InGa3O6 (space group Cm) (-2.4% biaxial strain parallel to (100)) was studied in r2SCAN, where its calculated smallest direct gap equals 2.536 eV. Experiment gives In0.5Ga1.5O3 (alloy, monoclinic beta-Ga2O3 type (dominant), C2/m) a band gap of 4.55 eV (film).
hexagonal Li3Sb (space group P63/mmc) was studied in mBJ+SOC, where its calculated smallest direct gap equals 2.331 eV. In experiments on Li3Sb (Fm-3m), the smallest direct gap is 3.1 eV (film, optical).
GeSiO4 (space group P2_1/c) (+2.25% strain along the [001] axis, no transverse cell relaxation) was studied in HSE06@PBE, where its calculated smallest direct gap equals 4.793 eV.
Within mBJ, Zn5S4Se (space group I-4m2) (-2.4% biaxial strain parallel to (001)) is found to have a calculated smallest direct gap of 3.364 eV.
Ge2Si3 (space group R3m) (under +3.6% shear between [11-20] and [0001]) was studied in GFN1-xTB (tight binding) (remark: doubtful: the gap is so narrow that the bands may be crossed or inverted), where its calculated smallest direct gap equals 0.882 eV.
YGaN2 (space group R-3m) (on the lattice of ScGaN2) was studied in HSE06, where its calculated smallest direct gap equals 3.555 eV.
Within LDA, Ge3Si3N8 (space group Pm) (-1.5% biaxial strain parallel to (100)) is found to have a calculated smallest direct gap of 3.570 eV.
ZnCdGaAl3O8 (space group R3m) (-1.5% biaxial strain parallel to (0001)) was studied in r2SCAN, where its calculated smallest direct gap equals 3.571 eV.
cristobalite-type boron phosphate (space group I-4) (-3% biaxial strain parallel to (001)) was studied in GW (G0W0 from LDA), where its calculated smallest direct gap equals 10.77 eV.
Within HSE03, BaAg2ZrTe4 (space group Cmm2) (uniaxial strain ∥ [100]: +3%) is found to have a calculated smallest direct gap of 1.934 eV.
cubic BaTiO3 (space group Pm-3m) (-2.4% biaxial strain in the (001) plane) was studied in LDA, where its calculated smallest direct gap equals 1.833 eV. When unstrained BaTiO3 (Pm-3m) is measured, the band gap is 3.41 eV (thermal gap from high-temperature equilibrium conductivity (above 600 C), conductivity minimum vs PO2).
Within HSE06, HfZr2TiO8 (space group Cmmm) (-1% biaxial strain parallel to (001)) is found to have a calculated smallest direct gap of 4.179 eV.
Within HSE06, ScGaN2 (space group P3m1) is found to have a calculated smallest direct gap of 3.539 eV.
Within HSE06@PBE, InGa2Al3N6 (space group Cm) is found to have a calculated smallest direct gap of 3.180 eV.
Within HSE06, KO4Cl (space group F-43m) is found to have a calculated smallest direct gap of 6.911 eV. Experimentally, KO4Cl (Pnma) has a band gap of 6.0 eV (approximate value).
Ag2TaNbO6 (space group R3) (-3% biaxial strain parallel to (0001)) was studied in HSE06, where its calculated smallest direct gap equals 2.847 eV.